DFT results

formula  symmetry  measured  method  cell volume per atom [Å^3/atom]
hexagonal ZnMnGe  P$\bar{6}$2m, hexagonal  -  r2SCAN  16.1
monoclinic NiCaC$_2$  Cc, monoclinic  -  r2SCAN  12.5
monoclinic FeLu$_3$Na$_2$K$_2$O$_8$  C2/m, monoclinic  -  r2SCAN+U  13.6
triclinic Li$_2$Fe$_2$S$_2$O$_8$F$_3$  P1, triclinic  -  r2SCAN+U  11.9
CaCuO2Br  I4mm  -  r2SCANh  16.9
DyCrO4  I41/amd  volume = 13.34 Å³/atom (diffraction)  r2SCAN+U  13.1
monoclinic MgVO$_4$H$_2$  Cc, monoclinic  -  r2SCAN+D3  8.1
orthorhombic Pd$_8$PrB  Cmmm, orthorhombic  -  r2SCAN+rVV10  15.6
Na2HfTeO6  R-3  -  r2SCAN+rVV10  11.8
triclinic AlGe$_2$O$_6$H  P$\bar{1}$, triclinic  -  r2SCAN  11.3
triclinic VB$_3$O$_6$  P$\bar{1}$, triclinic  -  r2SCAN+U  11.6
tetragonal Ir$_2$CeB$_2$C  I4/mmm, tetragonal  volume = 12.79 Å³/atom (diffraction)  PBE  12.8